First-principles data

Task: estimate the r²SCAN result for Ag5ClSe2 [C2/m, monoclinic].
Answer: mean electron mass 0.24 electron masses

Q: What does r²SCAN give for Al2InN2Sb [P3m1, trigonal]?
A: The density of states within about 0.2 eV of the Fermi level is 0.208 states/eV per atom.

Task: estimate the GGA-PBEsol result for C8Ge3Si3 [R3m, rhombohedral].
Answer: volume 10 Å³ per atom

Q: What does HISS give for SbSc [P63/mmc, hexagonal] (NiAs-type input structure)?
A: The transverse speed of sound in a polycrystal is 2.944 km/s and the elastic Debye temperature is 328.7 K.

Q: What does HSE give for GeSe3Tl2 [P-1, triclinic]?
A: The calculated band gap is 1.5 eV.
When GeSe3Tl2 (P-1) is measured, the band gap is 1.7 eV (triclinic).

Task: estimate the BEEF-vdW result for AsBrCa3Cl2 [P4/mmm, tetragonal].
Answer: elastic Debye temperature 313.9 K

Task: estimate the r²SCAN result for AlCuNiTi [P-3m1, trigonal].
Answer: density of states within about 0.2 eV of the Fermi level 0.477 states/eV per atom

Task: estimate the GFN1-xTB (tight binding) result for Ge7Si [Cm, monoclinic] (uniaxial [100] strain of +2.25%, laterally clamped).
Answer: energy relative to the unstrained cell 4.394 meV/atom and uniaxial stress, positive in tension 2.502 GPa

Task: estimate the r²SCAN result for Ba2F6Fe [I4/mmm, tetragonal].
Answer: energy of formation -3.6 eV per atom

Task: estimate the r²SCAN result for BaSrPbF6 [Imm2] (+1% uniaxial strain along [100]).
Answer: energy relative to the unstrained cell 0.274 meV/atom and uniaxial stress, positive in tension 0.731 GPa

Task: estimate the vdW-DF2 result for Sn2YZn [P4/nmm, tetragonal].
Answer: density of states within about 0.2 eV of the Fermi level 0.416 states/eV per atom

Task: estimate the GGA-PBEsol result for InTe [Fm-3m].
Answer: reflectance at 589 nm 54.47 %, refractive index at 589 nm 4.752, extinction coefficient at 589 nm 2.944, refractive index at 193 nm 1.205 and extinction coefficient at 193 nm 2.225

Q: What does r²SCAN give for Sr2Pd3ZnGe4 [P-4m2] (-1% uniaxial strain along [001])?
A: The mean transverse strain is 0.390 %.

Q: What does rMS-RPBEl give for Lu3ScSb4 [Pm-3m] (-1.5% uniaxial strain along [111]) (remark: doubtful)?
A: The energy relative to the unstrained cell is 0.503 meV/atom.

Task: estimate the PET-OMat-S (machine-learned potential) result for RhC6N6H3 [P-31m].
Answer: volume 14 Å³ per atom

Q: What does HSE06+D3 give for C6H7N3OS [P21/c, monoclinic] (P = 1 GPa)?
A: The volume is 10 Å³ per atom.
In experiments on C6H7N3OS (P21/c) at ambient pressure, the volume is 9.96 Å³/atom (294 K, diffraction).

Q: What does GGA-PBEsol give for FeB [Pnma]?
A: The volume is 8 Å³ per atom.
As measured, it has a volume of 8.23 Å³/atom (300 K, diffraction).

Q: What does GGA-PBEsol give for Ba2ReNiO6 [Fm-3m]?
A: The net moment is 0.2 μB per atom.
When Ba2ReNiO6 (Fm-3m) is measured, the saturation moment per atom is 0.1 μB.

Task: estimate the r²SCAN result for Hg2GeSiAs4 [P1].
Answer: lattice constant a 7.175 Å, lattice constant b 7.187 Å, lattice constant c 8.304 Å, density 6.603 g/cm³ and mean distance to the nearest neighbour 2.433 Å

Task: estimate the r²SCAN result for Mo2NiPt [Pmm2, orthorhombic] (P = 6 GPa).
Answer: lattice constant a 2.669 Å, lattice constant b 4.326 Å, lattice constant c 4.795 Å, density 13.37 g/cm³, mean distance to the nearest neighbour 2.656 Å and shortest distance from Mo to its first shell of neighbours 2.661 Å

Q: What does r²SCAN give for AuPd2Tl [P42/mmc, tetragonal] (P = 4 GPa)?
A: The change in volume is -2.694 %.

Q: What does r²SCAN give for BaMn2PAs [I4mm] (remark: doubtful: it includes the strain energy of another functional's geometry)?
A: The energy of formation is -0.7 eV per atom.

Q: What does HSE give for Mg2V3O8 [C2/m] (-3% biaxial strain in the (001) plane)?
A: The longest distance from V to its first shell of neighbours is 2.080 Å and the strain normal to the (001) plane is 3.430 %.

Task: estimate the GAM result for CuOPTh [P4/nmm, tetragonal] ((110) biaxial strain, ε_∥ = +2%, ε_⊥ = 0).
Answer: density of states within about 0.2 eV of the Fermi level 0.059 states/eV per atom, energy relative to the unstrained cell 8.998 meV/atom and mean in-plane stress, positive in tension 4.997 GPa

Task: estimate the GGA-PBEsol result for Al6As5BP2 [Imm2, orthorhombic] (+1% equibiaxial strain in (001)).
Answer: hole mass (harmonic mean over directions) 0.280 m_e, energy relative to the unstrained cell 1.571 meV/atom and mean in-plane stress, positive in tension 1.207 GPa

Task: estimate the MACE-MPA-0 (machine-learned potential) result for Al2Co3 [R-3m, rhombohedral].
Answer: elastic constant C44 28.39 GPa, Poisson's ratio (Hill average) 0.359, longitudinal speed of sound in a polycrystal 5.529 km/s, transverse speed of sound in a polycrystal 2.591 km/s and elastic Debye temperature 372.1 K

Task: estimate the PET-OMAD-S (machine-learned potential) result for B20 FeSi.
Answer: volume 11 Å³ per atom

Q: What does GGA-PBEsol give for AlB2-type B2Ta (uniaxial [11-20] strain of +3.6%, laterally clamped)?
A: The lowest optical phonon at the zone centre (negative if imaginary) is 350.4 cm⁻¹.

Q: What does GGA-PBEsol give for C3CuS6Ta6 [C2/m, monoclinic]?
A: The density is 9.600 g/cm³, the mean distance to the nearest neighbour is 2.304 Å, the lattice constant a is 5.666 Å, the lattice constant b is 9.815 Å, the lattice constant c is 8.775 Å and the β of the conventional cell is 102.4 °.

Q: What does GGA-PBEsol give for AlO4P [P6422, hexagonal] ((0001) biaxial strain, ε_∥ = +2%, ε_⊥ = 0)?
A: The energy relative to the unstrained cell is 7.844 meV/atom and the mean in-plane stress, positive in tension is 4.658 GPa.

Task: estimate the SevenNet-l3i5 (machine-learned potential) result for Fe6InSi [R-3m, rhombohedral].
Answer: energy of formation -0.1 eV per atom

Task: estimate the LDA result for TiSn2Se6 [R-3] (on the lattice of TiSn2S6).
Answer: calculated band gap 0.0 eV